Calculated properties

[DFT-PBE] Sc₅Co₃Pt₆Al₇ [P-6]: length of lattice vector a = 10.22 Å, lattice parameter c = 3.818 Å
[rigid-ion Morse (force field)] SnGeO₄ [Cmmm], +1.5% uniaxial strain along [010] (remark: without LO-TO splitting): highest Γ-point phonon frequency = 901 cm⁻¹
[DFT-PBEsol] BPO₄ [P2₁], at 15 GPa: ρ_calc = 3.232 g/cc, mean NN distance = 1.452 Å, d_min(B–any atom) = 1.431 Å; vs lab value: BPO4 (I-4) at ambient pressure: density 2.81 g/cm³
[DFT-PBE] rutile TaO₂ [P4₂/mnm]: volume per atom = 12.0 Å³ per atom; vs lab value: TaO2 (I41/a): volume 11.31 Å³/atom (diffraction)
[vdW-DF] HfZrTi2O8 [C222], -1% biaxial strain in the (100) plane: energy difference ΔE with respect to the unstrained lattice = 1.569 meV atom⁻¹, mean in-plane normal stress in the tension-positive convention = -1.839 GPa
[DFT-r2SCAN] GdMn₂Sb₂ [P-3m1], at 6 GPa: net spin moment = 3.05 Bohr magnetons per atom
[GFN1-xTB (tight binding)] AlAs [Pa-3]: volume per atom = 19.4 Å³ per atom; vs lab value: AlAs (F-43m): volume 22.67 Å³/atom (diffraction)
[DFT-PBEsol] MnP-type IrSi: ρ_calc = 13.04 g/cc, mean NN distance = 2.412 Å, length of lattice vector a = 5.540 Å, b-axis length = 3.221 Å, lattice parameter c = 6.287 Å, mean Ir-site bond distance (CN = 10) = 2.651 Å; vs lab value: density 13.067 g/cm³ (MnP type, X-ray density), a = 5.546 Å (powder, on the paper's own axes)
[r²SCAN+D3(BJ)] 2H-WSSe, -1% biaxial strain in the (0001) plane (remark: without LO-TO splitting): highest Γ-point phonon frequency = 427 cm⁻¹; vs lab value: WSSe (P3m1): highest zone-centre phonon 422 cm⁻¹ (film, 1 layer, 10 K, Raman)
[DFT-r2SCAN] In₅P₂As₃ [Imm2], +2% biaxial strain in the (010) plane, other dimensions held: energy difference ΔE with respect to the unstrained lattice = 9.675 meV atom⁻¹, mean in-plane normal stress in the tension-positive convention = 2.698 GPa
[MACE-MPA-0 (machine-learned potential)] HfSn₃S₈ [R-3m]: formation energy from the elements = -0.67 eV atom⁻¹
[EAM (force field)] Ni2Cu3 [C2/m], +2% biaxial strain in the (001) plane, other dimensions held: energy difference ΔE with respect to the unstrained lattice = 9.477 meV atom⁻¹, mean in-plane normal stress in the tension-positive convention = 6.173 GPa
[DFT-PBEsol] HfZrC2 [R-3m], +2% biaxial strain in the (0001) plane: DOS within ~0.2 eV of EF = 0.149 states/eV per atom, energy difference ΔE with respect to the unstrained lattice = 15.49 meV atom⁻¹, mean in-plane normal stress in the tension-positive convention = 9.603 GPa
[HSEsol] Pb₃HfTi₂O₉ [P4/mmm]: calculated energy band gap = 2.84 eV
[PET-OMAD-S (machine-learned potential)] Ga7AlP3As5 [Cm], +1.5% uniaxial strain along [001]: energy difference ΔE with respect to the unstrained lattice = 1.601 meV atom⁻¹, longitudinal stress in uniaxial tension (+) or compression (−) = 1.568 GPa
[PET-OMAD-S+D3(BJ) (machine-learned potential)] InGaS₂ [P-6m2], on the lattice of InGaSe2: lowest optical phonon frequency at Γ (imaginary shown as negative) = 16.33 cm⁻¹
[DFT (LDA)] ZrPCl [P3m1], -2.4% biaxial strain in the (0001) plane: energy difference ΔE with respect to the unstrained lattice = 11.02 meV atom⁻¹, mean in-plane normal stress in the tension-positive convention = -3.481 GPa
[HSE06@PBE] WMoS₄, sheet, +3% biaxial strain in its plane: calculated energy band gap = 1.79 eV
[HSE06@PBE] Ba₄HgSnS₆ [P-3m1]: calculated energy band gap = 1.49 eV
[DFT-PBE] A7 Sb, -2.25% uniaxial strain along [1-100], other dimensions held: mean NN distance = 2.929 Å, shortest Sb–X distance (X in the first shell) = 2.929 Å, distance from antimony to the furthest atom in its first coordination sphere = 3.399 Å
[SevenNet-0 (machine-learned potential)] ZnIn₆SiN₈ [P3m1]: formation energy from the elements = -0.10 eV atom⁻¹
[DFT-PBE] Ni₂PBr [R3m]: DOS within ~0.2 eV of EF = 1.061 states/eV per atom, mean Fermi velocity ⟨vF⟩ = 2.764 10⁵ m/s, spin polarisation near the Fermi level = -33.18 %, maximum spin magnetic moment on a single atom = 0.403 μB
[DFT-PBEsol] β-CuCl, +1.5% biaxial strain in the (0001) plane: energy difference ΔE with respect to the unstrained lattice = 1.657 meV atom⁻¹, mean in-plane normal stress in the tension-positive convention = 1.069 GPa
[vdW-DF-C09] AlCu [P3m1]: DOS within ~0.2 eV of EF = 0.319 states/eV per atom